Computed values

We ran DFT-PBEsol on trigonal RbSnAs (#156) (remark: doubtful: two programs disagree under PBEsol) and found that its lowest optical phonon frequency at Γ (imaginary shown as negative) is 66.54 cm-1.
In the lab, CaMoO4 (I41/a) shows a refractive index of 1.974 (powellite, tetragonal, at 589 nm). When scheelite-type CaMoO4 (I41/a) is calculated with G0W0+BSE, the binding energy of the lowest zero-momentum exciton is 1.383 eV, the optical gap (lowest bright exciton) is 4.461 eV and the n_BSE(589 nm) is 2.012.
We ran rSCAN on hexagonal Ti₄ZnSiC₂ (#187) (remark: doubtful: it includes the strain energy of another functional's geometry) and found that its E_form is -0.78 eV/atom.
We ran DFT-PBEsol on Li4BaSb2 (R-3m) and found that its elastic constant C13 is 9.90 GPa, its elastic constant C33 is 67.24 GPa, its elastic constant C44 is 18.10 GPa, its ν (Hill average) is 0.190, its longitudinal wave velocity of the polycrystalline aggregate is 3.960 km/s and its isotropic aggregate V_S is 2.451 km/s.
When rhombohedral BaHfBi₂ (#166) (ε_biax = -2% in the (0001) plane) is calculated with DFT-PBEsol, the electronic density of states near the Fermi level (within about 0.2 eV) is 0.254 states/eV per atom, the mean carrier speed at the Fermi energy is 6.291 10⁵ m/s, the energy relative to the unstrained structure is 5.340 meV/atom and the average in-plane normal stress (+ tensile, − compressive) is -1.324 GPa.
We ran hybrid DFT (HSE06) on rhombohedral Fr₄ZnAs₂ (#166) (fixed Fr₄ZnP₂ cell) and found that its mean nearest-neighbour (NN) spacing is 3.086 angstrom and its average As-site bond length (first coordination sphere) is 2.297 angstrom.
We ran hybrid DFT (HSE06) on tetragonal MgZnS₂ (#122) (+3% strain applied along the [110] axis) and found that its calculated lowest direct band-gap energy E_dir is 3.762 eV, its energy relative to the unstrained structure is 4.021 meV/atom and its longitudinal stress in uniaxial tension (+) or compression (−) is 2.002 GPa.
We ran r²SCAN+D3(BJ) on ZrNbSe2Te2 (P2/m) and found that its electronic density of states near the Fermi level (within about 0.2 eV) is 0.497 states/eV per atom.
We ran DFT-PBEsol on orthorhombic Ba₃SiO (#74) and found that its highest Γ-point phonon frequency of the simulation cell is 309.9 cm-1.
We ran LDA+SOC on orthorhombic Ni₂AuCu (#65) and found that its electronic density of states near the Fermi level (within about 0.2 eV) is 1.311 states/eV per atom, its largest on-site spin moment is 0.195 μB and its maximum magnitude of the site-projected orbital moment is 0.012 μB.
When SrCaCd (P4/nmm) is calculated with AM05, the E_form is -0.18 eV/atom.
We ran MACE-MPA-0 (machine-learned potential) on SrAg2Cu (R3m) and found that its lowest optical phonon frequency at Γ (imaginary shown as negative) is 57.22 cm-1.
When K2NiF4-type Sr₂MnO₄ is calculated with DFT (r2SCAN) (remark: not the ground state), the calculated band-gap energy is 0.35 eV.
When trigonal Ag₂CuAl₉ (#164) is calculated with DFT (r2SCAN) (remark: doubtful), the electronic density of states near the Fermi level (within about 0.4 eV) is 0.304 states/eV per atom.
We ran MS-PBEl on monoclinic Zr₂Au (#12) (remark: doubtful: it includes the strain energy of another functional's geometry) and found that its E_form is -0.51 eV/atom.
When monoclinic Fe₂RhAu (#12) is calculated with DFT (r2SCAN), the mean atomic volume is 14.0 Å3/atom.
In experiments on unstrained Sc2O3 (Ia-3), the band gap is 5.7 eV. When Sc2O3 (P63/mmc) (on the lattice of In2O3) is calculated with DFT (r2SCAN), the calculated lowest direct band-gap energy E_dir is 3.556 eV.
When hexagonal Ti₆HfAl (#187) (biaxially strained by +1% in the (0001) plane, cell otherwise fixed) is calculated with DFT-PBEsol, the lowest optical phonon frequency at Γ (imaginary shown as negative) is 88.63 cm-1.
In the lab, unstrained Mn2CoSn (F-43m) shows a saturation moment per atom of 0.745 μB (polycrystal, 5 K, SQUID). When cubic Mn₂CoSn (#216) (-2.4% strain applied along the [111] axis) is calculated with DFT-PBEsol (remark: doubtful), the net magnetization is 0.75 Bohr magnetons per atom.
Experimentally, unstrained Ni3Al (Pm-3m) has a density of 7.5 g/cm³. When γ′-Ni3Al (Pm-3m) (-0.8% biaxial strain in the (001) plane) is calculated with DFT (r2SCAN), the crystallographic density D_x is 7.742 g/cm3, the mean nearest-neighbour (NN) spacing is 2.473 angstrom, the minimum first-shell distance around Ni is 2.473 angstrom, the distance from Ni to its farthest first-shell neighbor is 2.495 angstrom and the (001) out-of-plane strain is 0.952 %.
We ran DFT (r2SCAN) on cubic YTiF₆ (#225) (remark: doubtful: the run may have ended in a false, metastable or unconverged electronic or spin state) and found that its calculated band-gap energy is 0.00 eV.
We ran DFT-PBEsol on Hg4AsP7 (P1) and found that its average electron effective mass is 0.18 m0.
We ran DFT-PBEsol on cubic GaAl₆BN₈ (#216) (remark: doubtful) and found that its hole effective mass (harmonic mean over directions) is 0.648 m0.
When YNi3Si2 (Cmmm) is calculated with PET-OMat-S (machine-learned potential), the bulk modulus is 151 GPa.